DFT results

crystal & symmetry & system & method & result & experiment \\
\hline
Ti5Co6Ni2Cu2In5 & I-4m2 & double counting: fixed, bands: r2scan, kelvin: 600 & r2SCAN+DMFT at 600 K with a fixed double counting, paramagnetic & E$_g$ (DMFT, paramagnetic) 0.0 eV; largest PM-state long-lived site magnetic moment along one axis calculated with DMFT 0.49 Bohr magnetons; highest DMFT-calculated instantaneous local moment along the quantization axis 1.58 Bohr magnetons & - \\
AcPtPO & P4/nmm, tetragonal & no spin & r2SCAN+rVV10 & calculated density 10.18 g/cc; energy of cohesion 6.18 eV/atom; N(E$_F$) 0.313 per eV per atom & - \\
ZrTaC$_2$ & P4/mmm, tetragonal & no spin & r²SCAN & ΔH$_f$ -0.85 eV/atom & - \\
CuFeSc$_2$O$_5$ & P$\bar{6}$m2, hexagonal & - & r2SCAN+U & μ₀M (noncollinearity allowed) 0.00 T; net magnetic moment per magnetic atom with unconstrained spin directions 0.00 Bohr magnetons & - \\
delafossite silver aluminium oxide & R$\bar{3}$m, rhombohedral & - & HSE & calculated band gap 2.80 eV & band gap 3.2 eV (3-layer polytype, powder, diffuse reflectance) \\
TiNbCrMnNi & Cm, monoclinic & - & r²SCAN & calculated density 7.32 g/cc; signed distance to the hull of all other phases (positive above) 82 meV per atom; energy of cohesion 4.59 eV/atom; N(E$_F$) 0.80 per eV per atom & - \\
YBiSnO6 & P42nm & - & r2SCAN+rVV10 & calculated density 7.03 g/cc; signed distance to the hull of all other phases (positive above) 79 meV per atom; energy of cohesion 5.15 eV/atom & - \\
CrHf$_3$N$_5$ & C2/m, monoclinic & - & r²SCAN & ΔH$_f$ -1.61 eV/atom & - \\
CrNb$_2$N$_3$(11$\bar{2}$1) slab & P$\bar{6}$2m, hexagonal & - & r²SCAN & specific surface energy 2.43 J/m² & - \\
Y$_3$ScP$_4$ & R$\bar{3}$m, rhombohedral & - & r²SCAN & compression modulus 92 GPa & - \\
W4CrFePtCu & P4/nmm & - & r²SCAN & ΔH$_f$ -0.01 eV/atom & - \\
MnFeB & P63mc & (20-23) surface, no spin & GGA-PBEsol & specific surface energy 3.59 J/m² & - \\
aluminium triazide (Al(N$_3$)$_3$) & R$\bar{3}$, rhombohedral & - & DD-r2SCANH & minimum direct energy gap less the fundamental gap with the dielectric-dependent hybrid DD-r²SCANH 0.52 eV & - \\
Co$_9$H$_5$ & I4/mmm, tetragonal & - & r²SCAN & calculated density 8.46 g/cc; signed distance to the hull of all other phases (positive above) 104 meV per atom; energy of cohesion 3.77 eV/atom; N(E$_F$) 0.57 per eV per atom & - \\
Zn$_2$MoO$_5$ & Pna2$_1$, orthorhombic & - & r²SCAN & calculated density 4.70 g/cc; signed distance to the hull of all other phases (positive above) 35 meV per atom; energy of cohesion 4.71 eV/atom & - \\
AsTeF & P2, monoclinic & - & r2SCAN+rVV10 & cell volume per atom 22.7 A^3/atom & - \\
CuZn$_2$MnInO$_5$ & R3m, rhombohedral & - & r2SCAN+U & signed distance to the hull of all other phases (positive above) 39 meV per atom & - \\
mercury difluoride (HgF$_2$) & Fm$\bar{3}$m, cubic & (331) facet & r²SCAN & specific surface energy 0.46 J/m² & - \\
MgReN$_3$ & Cc, monoclinic & - & a learned potential, quasi-harmonic to first order, on a structure that the potential relaxed and DFT didn't & mean linear thermal expansivity at 300 K calculated with a machine-learned force field (MLFF) 0.7 ppm/°C; MLIP-predicted mean CLTE, 300 K to 1000 K 2.3 ppm/°C; MLIP-predicted mode-averaged Gruneisen parameter at T = 300 K 0.080; thermal pressure coefficient at 300 K from a machine-learning potential 0.14 MPa/K & - \\
Th$_4$ScCoPd$_{14}$(11$\bar{1}$) slab & C2/m, monoclinic & - & r²SCAN & specific surface energy 1.49 J/m² & - \\
CuNiHfO$_4$ & P4$_1$22, tetragonal & - & r2SCAN+U & cell volume per atom 11.3 A^3/atom & - \\
CaNiPd$_6$(111) slab & Fm$\bar{3}$m, cubic & - & r²SCAN & specific surface energy 1.21 J/m² & - \\
CaGa$_2$P$_2$ & P6$_3$/mmc, hexagonal & - & r²SCAN & net magnetization 0.00 μB/atom & - \\
SrTi$_{11}$O$_{20}$ & P$\bar{1}$, triclinic & - & r2SCAN+U & net magnetization 0.00 μB/atom & - \\